First-principles data

Compound, Space group, Case, Theory, Atomic volume [Å^3/atom], measured
Ag2HgSiSeTe3, "Cm, No. 8", -, LDA, 28, -
Sr2CuO4, "I4/mmm, No. 139", -, MS-PBEl, 13, -
In2TaAlB8, "P6/mmm, No. 191", -, rev-vdW-DF2, 11, -
Cd2GeS4, "I-42m, No. 121", -, MACE-MPA-0 (machine-learned potential), 26, -
CuAg, "P6/mmm, No. 191", -, SOGGA, 16, -
Hf2PtS6, "P-3m1, No. 164", uniaxial [11-20] strain of +2%, MACE-MPA-0+D3(BJ) (machine-learned potential), 21, -
YNi3Zn2, P6/mmm, -, MACE-MPA-0 (machine-learned potential), 15, -
CdPbGeO4, "Pmc21, No. 26", -, r²SCAN+rVV10, 14, -
TaRu2Ge, "Fm-3m, No. 225", -, r²SCAN+SOC, 15, -
Cd2BeS2Te, I-4m2, -, r²SCAN+rVV10, 24, -
AgCuZnSiSe4, "I-4, No. 82", -, PET-OMAD-S (machine-learned potential), 22, -
SrAl2Se4, "I422, No. 97", -, r²SCAN, 27, -
potassium dititanate, "C2/m, No. 12", -, r²SCAN, 16, -
MgZn3S3Te, Amm2, -, r²SCAN, 23, -
cesium tetrafluoroaurate, "Immm, No. 71", -, r²SCAN+D3(BJ)-ATM, 19, -
InP, P63/mmc, -, PET-OMat-S (machine-learned potential), 22, InP (F-43m): volume = 25.27 Å³/atom (diffraction)
Sn2Mo2CGe3, "Pmm2, No. 25", -, PET-OMat-S (machine-learned potential), 21, -
Pb4SnS3Te2, "Imm2, No. 44", -, HSE, 30, -
Ta5Fe, "P4/mmm, No. 123", -, TM, 17, -
Ta4NbVC3, "P3m1, No. 156", -, N12, 13, -
ZnGeO3, P-1, -, r²SCAN+D3(BJ), 13, -
InGaN2, R-3m, at 1.5 GPa, vdW-DF-C09, 11, -
Ga2Al2BP5, R3m, +1% biaxial strain in the (10-10) plane, GGA-PBEsol, 19, -
Zr2TeSe, Imma, -, r²SCAN+D3(BJ), 23, -